Calculated properties

Measurements on ZnSnAs2 (I-42d) find a volume of 25.04 Å³/atom (diffraction).
Q: What does WC give for chalcopyrite ZnSnAs2 (I-42d)?
A: The atomic volume is 25.1 Å³/atom.

Task: estimate the PBE result for TiFe3Co2 (Cmmm) (-2% biaxial strain in the (010) plane) (remark: doubtful).
Answer: longest Co bond length in the first coordination shell 2.892 Å and (010) out-of-plane strain 1.564 %

Task: estimate the PBEsol result for wurtzite Si₀.₅Ge₀.₅ (P6₃mc, no. 186).
Answer: energy per atom referenced to the Cm structure 19.36 meV per atom

Q: What does revPBE give for cubic ZrPbO₃?
A: The calculated direct band gap is 2.486 eV.

Q: What does HSE06 give for monoclinic GaLiSiO₄ (C2/m, no. 12)?
A: The calculated bandgap is 5.53 eV.

Q: What does PBEsol give for monoclinic TiHfSi₈C₁₀ (Cm, no. 8)?
A: The calculated bandgap is 0.94 eV.

Q: What does LDA give for rhombohedral OsTaLi₂S₆ (R3, no. 146) (remark: doubtful: it includes the strain energy of another functional's geometry)?
A: The ΔE_f is -0.80 eV/atom.

Q: What does r2SCAN+rVV10 give for half-Heusler YNiBi (F-43m) (+1.5% biaxial strain in the (001) plane)?
A: The E(ε) − E(0) is 6.317 meV per atom and the mean in-plane stress σ_∥ (positive = tensile) is 2.964 GPa.

Q: What does LDA give for hexagonal MoTiS₄ (P6̄m2, no. 187) (remark: doubtful)?
A: The mean density of states in a window of roughly ±0.2 eV centred on E_F is 0.220 states/eV per atom.

Q: What does r2SCAN give for orthorhombic NbBiK₂O₆ (Pmm2, no. 25) (remark: doubtful: it includes the strain energy of another functional's geometry)?
A: The ΔE_f is -1.96 eV/atom.

Task: estimate the rigid-ion Morse (force field) result for tetragonal Ti₂SrBaO₆ (P4mm, no. 99) ((001) in-plane biaxial strain of +3%).
Answer: atomic volume 12.8 Å³/atom

Q: What does PBEsol give for trigonal Sn₄Cu₂AuCo (P3m1, no. 156) (under 4.5 GPa)?
A: The mean density of states in a window of roughly ±0.2 eV centred on E_F is 0.408 states/eV per atom.

Q: What does PBE give for tetragonal MoGeSi (P4/mmm, no. 123)?
A: The atomic volume is 14.5 Å³/atom.

Task: estimate the PBE result for tetragonal TiSiO₄ (P4₁22, no. 91).
Answer: density 1.864 g/cc, average nearest-neighbor distance 1.687 Å, a-axis lattice constant 7.951 Å and lattice parameter c 7.887 Å

Q: What does revTPSS give for monoclinic Sc₂GeHfO₇ (Cm, no. 8) (+2% (001) biaxial strain, out-of-plane dimension fixed)?
A: The E(ε) − E(0) is 9.041 meV per atom and the mean in-plane stress σ_∥ (positive = tensile) is 5.767 GPa.

Q: What does PBEsol give for cubic PtMo₆Si (Pm3̄, no. 200)?
A: The ΔE_f is -0.27 eV/atom.